Simulation summary

In the lab, unstrained CdGeP2 (I-42d) shows a volume of 22.15 Å³/atom (diffraction). chalcopyrite CdGeP₂ (-0.75% uniaxial strain along [100]) was studied in DFT (PBEsol), where its volume per atom equals 22.1 Å^3/atom. CoAgAl₂ (#123) (on the lattice of CoCuAl2) was studied in DFT (PBEsol), where its magnetic moment equals 0.11 μ_B/atom. Within DFT (PBE), Ti2ZrTaSi4 (Pm) is found to have a computed E_gap of 0.00 eV. SiSn (#164) was studied in MS2, where its computed E_gap equals 0.00 eV. Within DFT (PBEsol), Cs2ZrI6 (Fm-3m) is found to have a lowest zone-centre optic mode frequency (negative when imaginary) of 13.60 cm^-1, an average ε∞ of 4.773, a direction-averaged n(0) of 2.185 and a birefringence (ne − no) of 0.000. Within PBE+U, CsRb₄Fe₃O₆ (#122) is found to have a formation energy of -1.56 eV atom⁻¹. Measurements on CdS (P63mc) find a volume of 25.12 Å³/atom (diffraction). wurtzite CdS was studied in PBE+D3(BJ), where its volume per atom equals 25.3 Å^3/atom. CdHg4S5 (I-4m2) was studied in Stillinger-Weber (force field) (remark: without LO-TO splitting), where its highest-frequency Γ mode without LO–TO splitting equals 365 cm^-1. InGa2AsBi2 (Cm) was studied in PET-OMAD-S (machine-learned potential), where its compression modulus equals 43 GPa. Within DFT (PBE), ScB₂AlN₄ (#111) is found to have a ρ of 3.448 g/cm^3, an average nearest-neighbour interatomic distance of 1.744 Å, an a-axis length of 4.063 Å, a lattice parameter c of 4.363 Å and an average B-site bond length (4 nearest neighbors) of 1.675 Å. Within PET-OMat-S (machine-learned potential), Ni₄AuCuSn₂ (#166) (+1.5% biaxial strain in the (0001) plane) is found to have a volume per atom of 14.3 Å^3/atom. Experiment gives SrFe2P4O14 (P-1) a = 4.795, b = 7.108, c = 7.83 Å (diffraction, on the paper's own axes). SrFe₂P₄O₁₄ (#2) (+1.5% biaxial strain in the (001) plane) was studied in DFT (PBEsol) (remark: not the ground state), where its a-axis length equals 4.890 Å, its b equals 7.253 Å, its lattice parameter c equals 7.763 Å, its ρ equals 3.461 g/cm^3, its average nearest-neighbour interatomic distance equals 1.622 Å and its distance from iron to the closest atom in its first coordination shell equals 1.943 Å. In5GaPAs5 (P3m1) (+1.5% biaxial strain in the (0001) plane) was studied in DFT (PBEsol), where its εzz (z normal to the (0001) plane) equals -1.002 %. When ZnSe (F-43m) is measured, the shear modulus is 29.1 GPa, the Young's modulus is 70.3 GPa (polycrystal, CVD material), the C11 is 81 GPa (cubic, 293 K), the C12 is 48.8 GPa (cubic ZnS structure) and the C44 is 44.1 GPa (cubic ZnS structure). Within DFT (PBE), zinc blende ZnSe is found to have an isotropic shear modulus μ (Hill approximation) of 27.04 GPa, a VRH-averaged elastic modulus E of 69.99 GPa, a C11 of 79.49 GPa, a C12 of 45.28 GPa and a C44 of 36.76 GPa. HfWO4 (Pc) (+1% biaxial strain in the (001) plane, other dimensions held) was studied in MACE-MPA-0 (machine-learned potential), where its elastic strain energy equals 3.090 meV/atom and its mean in-plane stress σ∥ (positive = tensile) equals 4.204 GPa. Within r2SCAN meta-GGA, an isolated sheet of As₂Te₃ (+4.8% biaxial strain in its plane) is found to have an average nearest-neighbour interatomic distance of 2.697 Å, a geometric thickness (center to center of the outermost atoms) of 5.811 Å, a distance from arsenic to the closest atom in its first coordination shell of 2.595 Å and a longest center-to-vertex distance in the As coordination polyhedron of 2.998 Å.